Calculated properties

According to vdW-DF2, NbS2Cl2 (C2/m) has a volume per atom of 23.8 Å³ per atom. In the lab, NbS2Cl2 (C2/m) shows a volume of 21.90 Å³/atom (diffraction). At the B3LYP level, Cr2SiO4 (Fddd) shows a volume per atom of 11.7 Å³ per atom. As measured, Cr2SiO4 (Fddd) has a volume of 10.89 Å³/atom (diffraction). According to PBE+D3, MoPt2-type VPt2 (Immm) has a volume per atom of 14.2 Å³ per atom. Experiment gives it a volume of 14.39 Å³/atom (diffraction). At the LAK level, CsSmCdSe3 (Cmcm) shows a volume per atom of 34.0 Å³ per atom. Experimentally, it has a volume of 31.66 Å³/atom (153 K, diffraction).